DFT results

Calculations on VPtS₄ in P3̄m1, no. 164 with HSE06 hybrid DFT yield a max. atomic spin moment ms of 1.276 μB.
With DFT (PBE), we obtain for TaV in Pm-3m (remark: doubtful: it includes the strain energy of another functional's geometry) a mixing enthalpy (reference states: V and Ta, both in space group Im3̄m) of 20.15 meV atom⁻¹.
With HSE06@PBE, we obtain for the orthorhombic Cd₂SnO₄(0 1 0) surface (10.0 Å film) a calculated min. direct gap of 2.021 eV.
Calculations on Ga₃PAs₂ in Imm2, no. 44 with PBE0@PBE yield a calculated min. direct gap of 2.030 eV.
Calculations on a Bi dopant on a S site (BiS) (site 1 of 4) in NbMoS₄ in Cm, no. 8 (1 in 24) with r²SCAN+rVV10 yield a DOS within ~0.4 eV of EF of 0.376 states/eV per atom.
Calculations on a Mn dopant on a Ru site (MnRu) in RuCuAl₄ in P4/nmm, no. 129 (1 in 4) with r2SCAN meta-GGA (remark: doubtful) yield a substitution energy of 1.44 eV.
Calculations on the RuNi(1 0 1) surface in P4/mmm, no. 123 (8.5 Å film) with DFT (PBE) yield a DOS within ~0.2 eV of EF of 1.497 states/eV per atom.
Calculations on La₃YAl₈ in P4̄m2, no. 115 with PET-OMAD-S (machine-learned potential) yield a vt (polycrystal) of 2.803 km/s and a Debye temperature ΘD from the average sound velocity of 335.8 K.
Calculations on zinc blende InAs with DFT (PBEsol) (remark: doubtful: the k-mesh, or the interpolation on it, may be too coarse) yield a G_Hill of 18.69 GPa, a Young's modulus (Voigt–Reuss–Hill average) of 50.43 GPa, a single-crystal elastic constant C11 of 73.80 GPa, a single-crystal elastic constant C12 of 46.80 GPa, a single-crystal elastic constant C44 of 23.23 GPa and a ν_VRH of 0.349. Experimentally, it has a shear modulus of 31.4 GPa (zincblende, isotropic polycrystal average), a Young's modulus of 76 GPa (polycrystal), a C11 of 83.3 GPa (single crystal, 300 K), a C12 of 45.3 GPa, a C44 of 39.6 GPa (cubic ZnS structure) and a Poisson's ratio of 0.28 (polycrystal).
Calculations on ThTe3 in P21/m with rVV10 (remark: doubtful: differences from other cells or methods may come from unequal k-meshes, smearings or other settings) yield an average electron effective mass of 0.42 mₑ.
Calculations on a (100) thin film of VO₂ (about 9 Å thick) with AM05 yield a calculated band-gap energy of 0.00 eV.
With DFT (PBE), we obtain for LaIr₂As₂ in Cmme, no. 67 an a-axis length of 6.123 angstrom, a b lattice parameter of 6.131 angstrom and a length of lattice vector c of 10.12 angstrom.
Calculations on a Sb dopant on a Si site (SbSi) (site 3 of 5) in ordered Ge₀.₃₇₅Si₀.₆₂₅ in P3m1, no. 156 (1 in 20) with DFT (PBEsol) yield an a-axis length of 3.925 angstrom, a length of lattice vector c of 12.87 angstrom, an avg. dopant–NN distance (4 neighbors) of 2.595 angstrom and a relative variation of the volume per atom of 1.771 %.
Calculations on the (001) surface of RhSn in P213 (5.1 Å film) with DFT (PBE) (remark: doubtful: it includes the strain energy of another functional's geometry) yield a surface energy γ of 0.86 J/m².
Calculations on a neutral Bi monovacancy (VBi) (site 2 of 3) in BiSbTe₃ in Cm, no. 8 (40-atom cell, from the pure elements) with r²SCAN+D4 (remark: doubtful: it includes the strain energy of another functional's geometry) yield a defect formation energy of 1.86 eV.
Calculations on the Cu₂SnBi(112̄0) surface in P6̄m2, no. 187 (6.4 Å film) with optB88-vdW (remark: doubtful) yield a DOS within ~0.2 eV of EF of 0.521 states/eV per atom.
With DFT (PBEsol), we obtain for the InGaS₃(0 1 0) surface in Cm, no. 8 (7.7 Å film) (remark: doubtful: it includes the strain energy of another functional's geometry) a surface energy γ of 0.32 J/m².
Calculations on the ordered GaP₀.₄As₀.₄Sb₀.₂(0 1 0) surface in Cm, no. 8 (4.0 Å film) with DFT-LDA yield an IP of 5.34 eV.
Calculations on In substituting for Si (site 1 of 2) in PtPdSi2 in P21/m (under -3% of biaxial strain in the (010) plane (on the ordered crystal's own axes), 1 in 16) with r²SCAN+D3(BJ)-ATM yield a substitution energy of 0.42 eV.
Calculations on the fcc Ni(1 1 1) surface (8.0 Å film) with AM05 yield a magnetic moment per atom of 0.65 μB per atom.
Calculations on a neutral Li interstitial (Liᵢ) in LaYH₆O₆ in P6̄, no. 174 (28-atom cell) with DFT (PBE) yield a total magnetization of the cell of 1 μB and a max. atomic spin moment ms of 0.115 μB.
Calculations on a nanosheet of 2H-WS₂ (2 layers) with rev-vdW-DF2 yield an energy of cleavage of 0.39 J/m².
With DFT (PBE), we obtain for ordered K₀.₅Na₀.₅Ta₀.₅Nb₀.₅O₃ in R3m, no. 160 an average electron effective mass of 0.54 mₑ.
With HSEsol, we obtain for the (111) surface of Cu2O in Pn-3m (4.9 Å film) an IP of 6.11 eV. In experiments on it, the ionisation energy is 5.54 eV (cuprite, simple cubic, (111) face, 300 K, photoemission with 6 eV laser light).
With DFT-LDA, we obtain for the ordered Sc₀.₂₅Al₀.₇₅N(0 1 0) surface in Cm, no. 8 (4.8 Å film) an IP of 5.04 eV.
With vdW-DF-cx, we obtain for Mo₁₂IrRhNi₂ in Fm3̄, no. 202 a DOS within ~0.4 eV of EF of 1.111 states/eV per atom and a ΔH_mix relative to Mo₆IrNi (Pm3̄) and Mo₆RhNi (Pm3̄) of -0.717 meV atom⁻¹.
With DFT (PBEsol), we obtain for the (10-11) surface of ilmenite CdTiO3 in R-3 (17.3 Å film) an E_vac − E_CBM of 3.45 eV.
With DFT-LDA, we obtain for the zinc blende HgTe(1 1 0) surface (11.5 Å film) an E_vac − E_CBM of 4.76 eV. As measured, HgTe (F-43m) has an electron affinity of 5.5 eV.
Calculations on Pb₂SnS₂Se in P3m1, no. 156 with DFT (PBE) yield a bulk modulus B0 of 41 GPa.
With PBE0@PBE, we obtain for MgGeO₂ in Pnma, no. 62 a calculated min. direct gap of 2.590 eV.
With DFT (PBEsol), we obtain for the (11-20) surface of AgCrS2 in R3m (6.9 Å film) an E_vac − E_CBM of 4.72 eV.
With DFT (PBEsol), we obtain for fcc Zn a DOS within ~0.4 eV of EF of 0.318 states/eV per atom.